Simulation summary

When VRuCoSi3 [#160] is calculated with SevenNet-0 (machine-learned potential), the C44 is 14.92 GPa, the Poisson's ratio from the Hill-averaged bulk and shear moduli is 0.472, the longitudinal sound velocity vl (polycrystalline) is 5.891 km/s, the polycrystalline transverse sound velocity is 1.349 km/s and the Debye temperature from elastic constants is 188.8 K.

When AgZnBi [C2/m] is calculated with DFT (r2SCAN), the volume is 22.8 Å^3/atom.

We ran hybrid DFT (HSE06) on Rb2Pt [#225] and found that its volume is 42.3 Å^3/atom.

When TaSbO5 [P4/n] is calculated with r2SCAN+D3(BJ)-ATM, the enthalpy of formation is -2.15 eV/atom.

We ran optB86b-vdW on CaAlInO4 [#11] and found that its average electron effective mass is 0.36 m_e.

We ran DFT (PBEsol) on CdHg3SSeTe2 [#8] and found that its volume is 30.5 Å^3/atom.

When K2ZnPbO4 [#10] (fixed K2CdPbO4 cell) is calculated with HISS+SOC (remark: without LO-TO splitting), the highest phonon wavenumber at q = 0 (without LO–TO splitting) is 523 1/cm.

When Sn2Ge3SSe4 [#160] is calculated with DFT (r2SCAN) (remark: doubtful: it relaxed to a cell whose proportions differ from the given one's by over 8%), the enthalpy of formation is -0.26 eV/atom.

We ran MACE-MPA-0 (machine-learned potential) on ZnTaVO6 [#1] and found that its G_VRH is 24.57 GPa, its Young's modulus (Voigt–Reuss–Hill average) is 61.56 GPa, its largest normal-mode wavenumber at the simulation cell's Brillouin-zone center is 961.8 1/cm, its Poisson's ratio from the Hill-averaged bulk and shear moduli is 0.253, its longitudinal sound velocity vl (polycrystalline) is 4.014 km/s and its polycrystalline transverse sound velocity is 2.309 km/s.

When In2Pd3Zn [P4/mmm] is calculated with optB88-vdW, the enthalpy of formation is -0.46 eV/atom.

We ran DD-RSH-CAM+SOC on Bi3InS6 [#160] ((0001)-plane biaxial strain: +4.5%) and found that its computed direct gap Eg,dir is 0.628 eV.

We ran r2SCAN-L on Rb2NaLiS2 [#115] and found that its hole eff. mass (directional harmonic avg.) is 1.361 m_e.

We ran hybrid DFT (HSE06) on Ca3NP [#194] and found that its lowest Γ-point phonon frequency excluding acoustic modes (imaginary reported as negative) is -44.15 1/cm.

When Ca3N2 [#164] is calculated with PET-MAD-S 1.6 (machine-learned potential), the volume is 17.3 Å^3/atom.

We ran hybrid DFT (HSE06) on MgCd2C3N6 [#12] and found that its computed energy gap is 3.54 eV.

When L21 Cu2ZnAl [#225] is calculated with OFR2, the volume is 12.5 Å^3/atom.

When PdNi2InSb [#156] (at 10 GPa) is calculated with DFT (PBEsol), the computed energy gap is 0.00 eV.

We ran DFT (PBEsol) on Li2BaSnO4 [#121] and found that its C33 is 98.59 GPa, its C44 is 25.24 GPa, its Poisson's ratio from the Hill-averaged bulk and shear moduli is 0.315, its longitudinal sound velocity vl (polycrystalline) is 4.801 km/s, its polycrystalline transverse sound velocity is 2.493 km/s and its Debye temperature from elastic constants is 346.4 K.

We ran hybrid DFT (HSE06) on Ga2Al2N3Sb [#35] and found that its enthalpy of formation is -0.21 eV/atom.

We ran DFT (PBEsol) on ZrPt6Si4 [#187] (remark: without LO-TO splitting) and found that its highest phonon wavenumber at q = 0 (without LO–TO splitting) is 452 1/cm.

We ran DFT (PBEsol) on Ta2W4Mo [#166] (ε = +1.6% along [0001], all other strain components zero) and found that its lowest Γ-point phonon frequency excluding acoustic modes (imaginary reported as negative) is 128.9 1/cm.

We ran DFT (r2SCAN) on Ga2Al2Bi3Sb [#5] and found that its volume is 31.4 Å^3/atom.

When SnGe4C [I-4m2] (at 3 GPa) is calculated with DFT (LDA) (remark: without LO-TO splitting), the highest phonon wavenumber at q = 0 (without LO–TO splitting) is 523 1/cm.

When Ga3Al4P7 [R3m] is calculated with HISS+SOC, the computed energy gap is 2.44 eV.

We ran DFT (r2SCAN) on InPd2Cu [#225] and found that its enthalpy of formation is -0.42 eV/atom.

We ran DFT (r2SCAN) on Ag2CdGeSe2S2 [#5] and found that its hole eff. mass (directional harmonic avg.) is 0.292 m_e, its largest normal-mode wavenumber at the simulation cell's Brillouin-zone center is 360.3 1/cm and its alloy formation enthalpy from the I-42m parent compounds Ag2CdGeS4 and Ag2CdGeSe4 is 0.645 meV atom⁻¹.

We ran DFT (r2SCAN) on HfZr2PbO8 [#121] (at 2.5 GPa) and found that its lowest Γ-point phonon frequency excluding acoustic modes (imaginary reported as negative) is 48.87 1/cm, its average high-frequency dielectric constant is 5.397, its orientationally averaged refractive index in the long-wavelength limit is 2.323 and its signed birefringence (nε − nω) is -0.146.

We ran DFT (LDA) on Ge13C [I-4m2] and found that its density of states N(E) averaged over approximately EF ± 0.4 eV is 0.080 states/eV per atom.

When NbPtS2Se2 [#164] is calculated with r2SCAN+D3(BJ), the volume is 20.8 Å^3/atom.

When CaGeP2O8 [#12] is calculated with r2SCAN+D3(BJ)-ATM, the volume is 11.4 Å^3/atom. Experiment gives CaGeP2O8 (C2/c) a volume of 11.48 Å³/atom (293 K, diffraction).

We ran spline MEAM (force field) on open-framework Si (Si24) (shear strain of +2.25% between the [010] and [001] directions) and found that its E_strained − E_unstrained is 1.089 meV atom⁻¹ and its τ is 0.737 GPa.

We ran PET-MAD-S 1.6 (machine-learned potential) on In6AlAs6Bi [#160] and found that its bulk modulus K is 53 GPa.